Simulation summary

At the SevenNet-0 (machine-learned potential) level, MgCdZn<sub>2</sub>S<sub>4</sub> (space group No. 8) shows a formation energy of -0.90 eV/atom.
At the DFT (PBE) level, Cu<sub>4</sub>AlSi (space group No. 187) shows a calculated electronic band gap of 0.00 eV.
According to DFT (PBE), ZrMoC<sub>2</sub> (space group No. 166) (under 9 GPa) has a lattice parameter a of 3.161 Å, a lattice constant c of 15.53 Å, a mass density of 7.827 g/cm3, a mean distance to the closest neighbouring atom of 2.215 Å and a mean bond length between the Zr site and its 6 nearest neighbours of 2.285 Å.
At the PBE+U level, Ca<sub>2</sub>CrNiO<sub>5</sub> (space group No. 46) shows a mean atomic volume of 12.8 Å^3/atom.
At the DFT (PBEsol) level, ZnLa<sub>2</sub>O<sub>4</sub> (space group No. 139) (sheared by +3.38% between the [110] and [001] axes) shows a calculated electronic band gap of 0.49 eV.
At the DFT (PBE) level, indium(II) sulfide (space group No. 140) shows a lowest Γ-point phonon frequency excluding acoustic modes (imaginary reported as negative) of -40.23 1/cm.
At the DFT (r2SCAN) level, SrFe2HfO6 (space group R3) (+3% biaxial strain in the (0001) plane) (remark: doubtful) shows a hole effective mass (harmonic mean over directions) of 3.285 m0 and an energy relative to the unstrained structure of 21.58 meV/atom.
At the DFT (r2SCAN) level, GeSi<sub>3</sub>O<sub>8</sub> (space group No. 5) (remark: doubtful: it includes the strain energy of another functional's geometry) shows a formation energy of -2.70 eV/atom.
According to HSE06@PBE, a 2D sheet of W<sub>3</sub>MoS<sub>8</sub> (ε<sub>yy</sub> = +2%, other strain components zero, y in-plane and ⊥ shortest lattice vector) has a calculated electronic band gap of 2.26 eV.
At the DFT (PBE) level, NaSb3O9 (space group P6/mmm) (+2% biaxial strain in the (0001) plane) shows a mean atomic volume of 15.5 Å^3/atom.
According to PBE+D3(BJ), carborundum (space group No. 156) has a mean clamped-ion dielectric constant of 7.039, an isotropically averaged refractive index n(λ → ∞) of 2.653 and an optical anisotropy Δn (n<sub>e</sub> − n<sub>o</sub>) of 0.040. In experiments on SiC (phase not stated), the size of the birefringence is 0.043 (visible). In experiments on SiC (trigonal), the refractive index is 2.654 (293 K). In experiments on SiC (α), the electronic permittivity is 6.7 (from n squared).
At the DFT (r2SCAN) level, TlTi<sub>5</sub>S<sub>8</sub> (space group No. 12) shows a mean atomic volume of 18.8 Å^3/atom.
At the DFT (PBEsol) level, Au<sub>4</sub>GeSiSb<sub>4</sub> (space group No. 38) (remark: doubtful) shows a density of states within about 0.2 eV of the Fermi energy of 0.367 states/eV per atom.
According to DFT (PBEsol), GaBAs<sub>2</sub> (space group No. 115) (in the GaBP<sub>2</sub> lattice) has a bulk modulus B<sub>0</sub> of 171 GPa.
According to LAK, indium mononitride (under biaxial strain of -2.25% in the (0001) plane) (remark: without LO-TO splitting) has a highest Γ-point phonon frequency of 589 1/cm. As measured, InN (F-43m) has a highest zone-centre phonon of 457 cm⁻¹ (film, Raman scattering).
According to DFT (LDA), ramsdellite manganese(IV) oxide (remark: not the ground state) has a highest spin moment of any atom of 2.962 Bohr magnetons. Measurements on MnO2 (rutile, P42/mnm) find an ordered moment of 2.34 μB (for Mn, neutron scattering).
At the DFT (PBEsol) level, YSc<sub>4</sub>GaN<sub>6</sub> (space group No. 99) ([001] axis strained uniaxially by -1%) shows an energy relative to the unstrained structure of 0.828 meV/atom and a uniaxial stress (+ tensile, − compressive) of -2.126 GPa.
At the RPBE level, NaLiS<sub>2</sub> (space group No. 194) (remark: doubtful: the differences between the cells may be largely numerical noise or rounding) shows a hole effective mass (harmonic mean over directions) of 0.809 m0.
According to DFT (LDA), MgS (space group P63mc) (-2% biaxial strain in the (0001) plane) has an energy relative to the unstrained structure of 5.490 meV/atom and a half-trace of the in-plane stress tensor (compression negative) of -1.997 GPa.
At the DFT (PBEsol) level, LiAlSn<sub>2</sub>O<sub>6</sub> (space group No. 146) shows a mass density of 5.751 g/cm3, a mean distance to the closest neighbouring atom of 1.967 Å, a lattice parameter a of 5.195 Å, a lattice constant c of 13.61 Å and a mean bond length between the Li site and its 3 nearest neighbours of 2.027 Å.
According to DFT (PBEsol), kesterite-type copper zinc tin sulphide (+2% equibiaxial strain in (001), other strain components zero) has a calculated electronic band gap of 0.00 eV.
At the DFT (r2SCAN) level, Sr3HfTi2O9 (space group P4/mmm) (-0.8% biaxial strain in the (110) plane) shows an energy relative to the unstrained structure of 2.074 meV/atom and a half-trace of the in-plane stress tensor (compression negative) of -3.098 GPa.
According to optB88-vdW, Sn<sub>2</sub>NbSe<sub>3</sub>Te<sub>3</sub> (space group No. 156) has a formation energy of -0.29 eV/atom.
According to DFT (PBEsol), TaTiN2 (space group P-6) (-1.5% biaxial strain in the (0001) plane) has a density of states within about 0.4 eV of the Fermi energy of 0.332 states/eV per atom, an energy relative to the unstrained structure of 9.822 meV/atom and a half-trace of the in-plane stress tensor (compression negative) of -9.847 GPa.